We ran DFT-PBEsol on a neutral N vacancy in orthorhombic boron nitride [Cmc2$_1$] (under +1% of biaxial strain in the (11-20) plane, 32-atom cell) and found that its net spin moment of the cell is 1 μB and its largest spin moment on one atom is 0.327 μB.
When an I substitutional on Te (next to 2 Ag and 4 Sc) in tetragonal Sc$_2$AgNaTe$_4$ [P4/mmm] (1 in 16) is calculated with AM05 (remark: doubtful: it includes the strain energy of another functional's geometry), the substitution energy is 0.34 eV.
When a Bi substitutional on Se (next to 3 Nb) in hexagonal WNbSe$_4$ [P$\bar{6}$m2] (25% Bi) is calculated with r2SCAN+D3(BJ), the lattice constant a is 3.314 Å, the lattice constant c is 14.05 Å, the mean distance from the doped site to its 3 nearest neighbours is 3.073 Å and the change in volume per atom is 4.820 %.
We ran DFT-PBE on tetragonal Pd$_2$LaAs$_2$ [I4/mmm] and found that its density of states within about 0.4 eV of the Fermi level is 0.371 states/eV per atom.
We ran PBEsol+D3(BJ) on orthorhombic BaNa$_4$N$_2$ [Fddd] and found that its theoretical gap between filled and empty levels is 0.000 eV.
We ran DFT-PBEsol on a B substitutional on C in rhombohedral Si$_3$C [R$\bar{3}$m] (1 in 8) and found that its density of states within about 0.4 eV of the Fermi level is 0.175 states/eV per atom.
We ran PBE0 on orthorhombic In$_3$AlAsSb$_3$ [Amm2] (remark: doubtful: it includes the strain energy of another functional's geometry) and found that its energy of mixing from Al4AsSb3 and In4AsSb3 in the Amm2 structure is 28.20 meV/atom.
We ran PBE+D3(BJ) on a neutral Se vacancy (site 4 of 5) in trigonal Pt$_3$TeSe$_5$ [P3m1] (36-atom cell) and found that its mean outward shift of the defect site's first shell of neighbours is 0.038 Å and its largest shift of a host atom is 0.235 Å.
When the (101) surface of LaMn2Ge2 [I4/mmm] (3.8 Å film) is calculated with DFT-PBE, the work function is 4.37 eV.
When a (11$\bar{2}$0)-oriented surface of rhombohedral SnSi$_4$C$_3$Ge$_2$ [R3m] (3.5 Å film) is calculated with DFT-PBE, the ionization energy is 4.63 eV.
We ran DFT-PBEsol on a (110)-cut slab of PtCo (about 11 Å thick, with Pd for the outermost Pt) and found that its work function is 4.85 eV.
We ran SevenNet-0+D3(BJ) (machine-learned potential) on monoclinic InSb$_3$SeTe$_5$ [Pm] and found that its energy of formation is -0.22 eV/atom.
We ran DFT-PBEsol on orthorhombic V$_2$Ti$_2$Si$_3$Ge [Fmm2] and found that its theoretical band gap is 0.00 eV.
When a (100)-oriented surface of orthorhombic PdPtGe$_2$ [Pmn2$_1$] (9.1 Å film) is calculated with PW91, the density of states within about 0.2 eV of the Fermi level is 0.477 states/eV per atom.
Experimentally, unstrained MoSe2 (P63/mmc) has a band gap of 1.1 eV (indirect). We ran DFT (LDA) on 2H-molybdenum(IV) selenide (under +3% of biaxial strain in the (0001) plane) and found that its theoretical widest gap near the Fermi level is 0.623 eV and its theoretical gap between filled and empty levels is 0.623 eV.
When monoclinic ZrSi$_2$N$_4$ [P2$_1$/m] is calculated with GFN1-xTB (tight binding) (remark: doubtful), the mean electron mass is 5.20 m_e.
We ran DFT (LDA) on CsCl-type ruthenium monosilicide [Pm$\bar{3}$m] (remark: doubtful) and found that its density of states within about 0.2 eV of the Fermi level is 0.135 states/eV per atom.
When a (010)-oriented surface of monoclinic NiPtGeSi [P2$_1$/m] (7.0 Å film) is calculated with DFT-PBE, the work function is 4.60 eV.
When a 2D sheet of monoclinic Bi$_2$Sb$_2$Se$_3$Te$_3$ [Cm] (2 layers) is calculated with SevenNet-l3i5+D3(BJ) (machine-learned potential), the cleavage energy is 0.44 J/m2.
We ran DFT (r2SCAN) on a (0001)-oriented surface of rhombohedral Ga$_2$Li$_3$ [R$\bar{3}$m] (18.4 Å film) and found that its work function is 4.39 eV.
In experiments on bulk SiO2 (phase not stated), the band gap is 9.0 eV (300 K). We ran DFT-PBE on a (100)-oriented surface of alpha-cristobalite silicon(IV) oxide [P4$_3$2$_1$2] (10.2 Å film) and found that its theoretical band gap is 2.27 eV.
When cubic SnGaAl$_2$Nb$_{12}$ [Fm$\bar{3}$] is calculated with PET-MAD-S 1.6 (machine-learned potential), the energy of formation is -0.23 eV/atom.
When a neutral In vacancy in hexagonal ordered In$_{0.5}$Ga$_{0.5}$Se [P$\bar{6}$m2] (32-atom cell) is calculated with PBE+D3(BJ), the mean outward shift of the defect site's first shell of neighbours is -0.776 Å and the largest shift of a host atom is 1.340 Å.
When the (010) surface of HfTiN [Cmmm] (7.5 Å film) is calculated with DFT-PBEsol, the density of states within about 0.2 eV of the Fermi level is 0.934 states/eV per atom.
When cubic ordered Al$_{0.25}$In$_{0.75}$Sb [P$\bar{4}$3m] is calculated with DFT-PBE, the density is 5.114 g/cm³, the mean distance to the nearest neighbour is 2.779 Å, the lattice constant a is 6.533 Å, the mean distance from Al to its 4 nearest neighbours is 2.729 Å and the mean distance from In to its 4 nearest neighbours is 2.864 Å.
We ran WC on orthorhombic AuInCa$_4$N$_2$ [Amm2] and found that its energy of formation is -0.96 eV/atom.
We ran PBE+D3(BJ) on a 2D sheet of monoclinic ordered Sb$_2$Se$_{1.5}$Te$_{1.5}$ [Pm] (1 layer) and found that its cleavage energy is 0.43 J/m2.
When the (110) surface of RuNiGe2 [P4/mmm] (6.5 Å film) is calculated with DFT-PBE, the surface energy is 0.75 J/m2.
We ran r2SCAN+rVV10 on a Bi substitutional on Te (site 1 of 2) in triclinic GaInSeTe [P1] (1 in 8) and found that its theoretical widest gap near the Fermi level is 0.493 eV and its theoretical gap between filled and empty levels is 0.000 eV.
Measurements on Pd3Fe (Pm-3m) find an ordered moment of 2.73 μB (ordered AuCu3 type, for Fe). We ran DFT (r2SCAN) on L12 Pd$_3$Fe and found that its density of states within about 0.2 eV of the Fermi level is 0.625 states/eV per atom, its mean Fermi velocity is 3.837 10⁵ m/s, its spin polarisation near the Fermi level is -48.92 % and its largest spin moment on one atom is 3.520 μB.
We ran DFT-PBE on a neutral O vacancy in hexagonal Zr$_3$O [P6$_3$22] (24-atom cell) and found that its density of states within about 0.4 eV of the Fermi level is 0.734 states/eV per atom.
We ran DFT (LDA) on a N substitutional on O (next to 4 Mg and 2 Zn) in cubic ordered Mg$_{0.75}$Zn$_{0.25}$O [Pm$\bar{3}$m] (6.25% N) (remark: doubtful) and found that its net spin moment of the cell is 0.304 μB and its largest spin moment on one atom is 0.129 μB.